Formula	Symmetry	System	Method	V/N [Å3/atom]	experiment
Gd2Co2B3C	P1	-	PBEsol	13	-
FeCo3Pd3	R3m, rhombohedral	-	PBEsol	13	-
C14 TaCo2	-	-0.5% biaxial strain in the (0001) plane	EAM (force field)	13	unstrained TaCo2 (Fd-3m): volume = 12.59 Å³/atom (diffraction)
Fe2Cu3Ge	P63/mmc, hexagonal	-	r2SCAN	12	-
WCo5Pd2	Fmmm	-	MACE-MPA-0 (machine-learned potential)	13	-
Nb5Se4	I4/m, tetragonal	+2% biaxial strain in the (110) plane	MACE-MPA-0 (machine-learned potential)	19	-
Ag4Cu3	I4/mmm	-	PBEsol	14	-
MnFeB8	P2/m	-	HSEsol	7	-